Calculated properties

## ordered Ga0.25Al0.75Sb0.25As0.75 (P3m1)
GFN1-xTB (tight binding) results
volume per atom: 23.2 Å3/atom

## Co2NiGa (P4/mmm)
PBEsol results
density of states N(E) averaged over approximately EF ± 0.2 eV: 1.293 states/eV per atom
mean magnitude of the group velocity on the Fermi surface: 1.673 10⁵ m/s
spin polarization near EF: -78.71 %
largest local spin magnetic moment μ_spin: 1.391 Bohr magnetons

## AgBi2F8 (C2/m), at a pressure of 10 GPa
PBEsol results
density of states N(E) averaged over approximately EF ± 0.4 eV: 0.497 states/eV per atom

## lithium aluminum selenide (LiAlSe2) (I-42d), keeping the LiGaSe2 lattice
PBEsol results
computed min. direct gap: 2.934 eV
lab value: unstrained LiAlSe2 (Pna21): band gap 3.6 eV (powder, optical band gap)

## HgIrF6 (R-3)
r²SCAN+D3(BJ) results
formation enthalpy: -1.64 eV/atom

## Rh5CuGa4 (P4/mmm)
PET-OMat-S (machine-learned potential) results
B0: 179 GPa

## TiMo2Se2Te4 (P3m1)
r²SCAN+rVV10 results
a-axis lattice constant: 3.523 Å
c: 21.12 Å
volumetric mass density: 6.643 g/cm³
mean nearest-neighbour distance: 2.671 Å

## La3TiSb5 (P6_3/mcm), ε_[11-20] = -2%, uniaxial
PBEsol results
remark: doubtful
density of states N(E) averaged over approximately EF ± 0.4 eV: 0.450 states/eV per atom
strain energy: 3.017 meV per atom

## MnCo3 (R-3m)
MACE-MPA-0 (machine-learned potential) results
volume per atom: 11.2 Å3/atom

## ZrIn2 (I4_1/amd)
MS-PBEl results
computed band gap: 0.00 eV

## ordered Mg0.6Hg0.4S (I-4m2), keeping the Mg3Hg2Se5 lattice
PET-MAD-S 1.6 (machine-learned potential) results
G_Hill: 19.79 GPa
Young's modulus (Voigt–Reuss–Hill average): 48.69 GPa
elastic tensor component C11: 60.27 GPa
elastic tensor component C12: 8.22 GPa
elastic tensor component C13: 21.95 GPa
elastic tensor component C33: 45.76 GPa

## CuSbF6 (P3m1)
SevenNet-0 (machine-learned potential) results
formation enthalpy: -1.96 eV/atom